We ran EAM (force field) on Fe₄CoAl₅ in P4/mmm and found that its lowest q = 0 optical phonon frequency ν_opt (minus sign if imaginary) is 77.27 1/cm.
We ran hybrid DFT (HSE06) on Cd5Se4Te in Immm and found that its calculated E_g is 0.0 eV. As measured, CdSe0.8Te0.2 (alloy, P63mc) has a band gap of 1.56 eV (film, optical absorption).
When ordered Ba₀.₅Ca₀.₅MoO₄ in I-4 is calculated with DFT (r2SCAN), the ΔH_f is -2.8 eV atom⁻¹.
When MgMnSe₂ in P-4m2 is calculated with LDA (VWN), the calculated E_g is 0.6 eV.
When FePtPdNi in I-4m2 is calculated with DFT (PBEsol), the volume is 13 Å³ per atom.
When ordered WAl₀.₅In₀.₅O₄ in Cm is calculated with HSE06+BSE, the lowest direct exciton binding energy is 1.077 eV.
We ran PET-OMat-S (machine-learned potential) on PdAu₅Ga₂Bi₂ in P3m1 (remark: doubtful: it relaxed to a cell whose proportions differ from the given one's by over 8%) and found that its C44 is 6.86 GPa, its VRH Poisson's ratio is 0.450, its isotropic aggregate V_P is 2.463 km/s, its polycrystalline shear wave velocity is 0.741 km/s and its Debye temperature Θ_D from the average sound velocity is 88.73 K.
We ran DFT (LDA) on W₂Si in P-31m ((0001) biaxial strain, ε = +2%) and found that its volume is 17 Å³ per atom.